Simulation summary

compound; symmetry; system; functional; remark; result; expt.
CdIn2O4; I41/amd; Pt substituting for Cd, 1 in 4; hybrid DFT (HSE06); doubtful: the moment doesn't fit the electron count, so bands are partly filled on this k-mesh; "calculated widest gap near the Fermi level 1.350 eV; calculated gap between filled and empty levels 0.000 eV; net spin moment of the cell 2.5 μB; largest spin moment on one atom 1.528 μB"; -
CsK2I2Br; No. 65; -; DFT (r2SCAN); -; mean distance from I to its 6 nearest neighbours 3.647 Å; -
ordered Zr0.5Ti0.5Se1.25Te0.75; No. 1; bismuth at the tellurium position (BiTe) (site 2 of 3), 1 out of 9; r2SCAN+D3(BJ); -; density of states within about 0.4 eV of the Fermi level 0.406 states/eV per atom; -
Mn3Fe6Si2Ge; No. 71; -; HSEsol; doubtful: the cell isn't fully relaxed; "density of states within about 0.4 eV of the Fermi level 0.346 states/eV per atom; spin polarisation near the Fermi level -30.53 %; largest spin moment on one atom 3.794 μB"; -
HfPo(10-10) surface; No. 194; slab thickness = 9.6 Å; hybrid DFT (HSE06); -; density of states within about 0.2 eV of the Fermi level 0.524 states/eV per atom; -
Sr2Au3Ga4Sb; No. 21; -; hybrid DFT (HSE06); -; density of states within about 0.4 eV of the Fermi level 0.326 states/eV per atom; -
BaIn; Cmcm; (010) surface, 6.2 Å film; DFT-PBEsol; -; surface energy 0.40 J/m²; -
Rh7In3(110) surface; No. 12; slab thickness = 7.7 Å; DFT (r2SCAN); -; work function 4.62 eV; -
Cd3AsCl2Br; No. 6; neutral interstitial chlorine (Cl_i), 28-atom supercell; DFT-PBEsol; doubtful; "net spin moment of the cell 0.333 μB; largest spin moment on one atom 0.065 μB"; -
La2SbO2(101) surface; No. 139; slab thickness = 3.8 Å; DFT-PBEsol; -; calculated band gap 0.00 eV; La2SbO2 (anti-ThCr2Si2 type tetragonal, I4/mmm): band gap = 0.17 eV (film, optical absorption)
BaRhCu2(11-20) surface; No. 166; slab thickness = 8.5 Å; SCAN+rVV10; -; work function 3.30 eV; -
Au4InSb; No. 13; cadmium at the gold position (CdAu) (site 1 of 2), 1 out of 16; SCAN+rVV10; -; density of states within about 0.4 eV of the Fermi level 0.339 states/eV per atom; -